| compound | space group | system | method | remark | result | experiment |
|---|---|---|---|---|---|---|
| Ga2In3As4Sb | R3m, #160 | - | PET-OMAD-S (machine-learned potential) | - | elastic constant C44 0.86 GPa; Poisson's ratio (Hill average) 0.419; Vickers hardness (empirical estimate) 1.340 GPa; longitudinal speed of sound in a polycrystal 3.393 km/s; transverse speed of sound in a polycrystal 1.267 km/s; elastic Debye temperature 142.4 K | - |
| silicon | C2/m, #12 | -1% uniaxial deformation along [100] | r²SCAN | - | lowest optical phonon at the zone centre (negative if imaginary) 98.45 cm⁻¹; mean lattice thermal conductivity at 300 K 64.24 W/(m K); mean lattice thermal conductivity at 300 K with a single isotope of each element 66.87 W/(m K) | unstrained Si (diamond cubic, Fd-3m): thermal conductivity 150 W/(m K) (300 K) |
| Al3BN2P2 | P-4m2 | - | DFT-LDA | doubtful: the gap is so narrow that the bands may be inverted | electron effective mass 0.36 electron masses | - |
| Al2In2P3Sb | R3m, #160 | +1% (11-20) biaxial strain | r2SCAN+SOC | - | volume 25.5 Å³ per atom | - |
| Ge4TeSSe6 | P3m1, #156 | - | r2SCAN+rVV10 | - | density of states within about 0.4 eV of the Fermi level 0.282 states/eV per atom; shear modulus (Hill average) 15.70 GPa; Young's modulus (Hill average) 41.03 GPa; highest zone-centre vibration of the computed cell 311.6 cm⁻¹; Poisson's ratio (Hill average) 0.307 | - |
| InCoPtSc | F-43m, #216 | - | rev-vdW-DF2+SOC | - | density of states within about 0.2 eV of the Fermi level 0.356 states/eV per atom; largest spin moment on one atom 1.117 μB; largest orbital moment on one atom, in size 0.050 μB | - |
| ZrBaSe2 | P63/mmc, #194 | - | SevenNet-l3i5 (machine-learned potential) | - | shear modulus (Hill average) 30.39 GPa; Young's modulus (Hill average) 76.98 GPa; elastic constant C11 74.71 GPa; elastic constant C12 35.11 GPa; elastic constant C13 40.90 GPa; elastic constant C33 129.3 GPa | - |
| Al4PtSi | R-3m, #166 | - | GGA-PBEsol | - | density of states within about 0.2 eV of the Fermi level 0.307 states/eV per atom; shear modulus (Hill average) 42.92 GPa; Young's modulus (Hill average) 113.5 GPa; elastic constant C11 164.5 GPa; elastic constant C12 99.18 GPa; elastic constant C13 61.60 GPa | - |
| Mg2CdO3 | Immm | - | GGA-PBEsol | - | mean electronic relative permittivity 4.245; long-wavelength refractive index (mean over directions) 2.060 | - |
| YSc3Ge4 | Cm | - | AM05 | - | density of states within about 0.4 eV of the Fermi level 0.519 states/eV per atom; energy of mixing from ScGe and YGe in the Cmcm structure 22.88 meV/atom | - |
| scandium niobate | I41/a, #88 | lattice fixed to that of YNbO4 | BEEF-vdW | - | calculated smallest direct gap 3.303 eV | unstrained ScNbO4 (monoclinic wolframite-type, P2/c): band gap 4.8 eV (powder, UV-vis diffuse reflectance) |
| PbSnSi2O8 | C2/m, #12 | - | r²SCAN | without LO-TO splitting | highest zone-center phonon 827 cm⁻¹ | - |